When Sn4B2TeSe (P-6m2, no. 187) is calculated with LDA, the density of states within about 0.2 eV of the Fermi level is 0.311 states/eV per atom.
We ran TM on SrMgCdSi2 (P4_2/mmc, no. 131) and found that its density of states within about 0.2 eV of the Fermi level is 0.358 states/eV per atom.
We ran PBEsol+D3(BJ) on B3N2As (Fmm2, no. 42) and found that its density of states within about 0.2 eV of the Fermi level is 0.131 states/eV per atom.
We ran LDA+U on GdCoAl5 (P4/mmm, no. 123) and found that its density of states within about 0.2 eV of the Fermi level is 0.270 states/eV per atom, its spin polarisation near the Fermi level is 0.82 % and its largest spin moment on one atom is 6.920 μB.
When Mg2Cu (Fm-3m, no. 225) is calculated with AM05, the density of states within about 0.2 eV of the Fermi level is 0.459 states/eV per atom and the mean Fermi velocity is 9.712 10⁵ m/s.
We ran HSE06 on Pt2In (P63/mmc) (+1% biaxial strain in the (0001) plane) and found that its density of states within about 0.2 eV of the Fermi level is 0.227 states/eV per atom, its energy relative to the unstrained cell is 4.334 meV/atom and its mean in-plane stress, positive in tension is 4.028 GPa.
When WSi8 (I4/mmm, no. 139) is calculated with HSEsol, the density of states within about 0.2 eV of the Fermi level is 0.281 states/eV per atom.
We ran r2SCAN on CoPdNi (Imm2, no. 44) ((001)-plane biaxial strain: +1.6%) and found that its density of states within about 0.2 eV of the Fermi level is 0.739 states/eV per atom, its mean Fermi velocity is 3.881 10⁵ m/s, its spin polarisation near the Fermi level is -64.96 %, its largest spin moment on one atom is 2.125 μB, its energy relative to the unstrained cell is 6.119 meV/atom and its mean in-plane stress, positive in tension is 4.927 GPa.
When TiNi5Cu2 (I4/mmm, no. 139) is calculated with PBEsol (remark: doubtful: the average over energy may be far from the value at the Fermi level itself, and can even change the other way), the density of states within about 0.2 eV of the Fermi level is 0.701 states/eV per atom.
We ran LDA on Ge3S2Te4 (P3m1) and found that its density of states within about 0.2 eV of the Fermi level is 0.697 states/eV per atom.
We ran r2SCAN on UAsTe (P4/nmm, no. 129) and found that its density of states within about 0.2 eV of the Fermi level is 0.980 states/eV per atom, its spin polarisation near the Fermi level is 85.34 % and its largest spin moment on one atom is 2.515 μB. Experiment gives UAsTe (I4/mmm) an ordered moment of 1.59 μB (for U, 4.2 K, neutron powder diffraction).
We ran PBEsol on LaPdSn2 (Cmcm, no. 63) and found that its density of states within about 0.2 eV of the Fermi level is 0.459 states/eV per atom.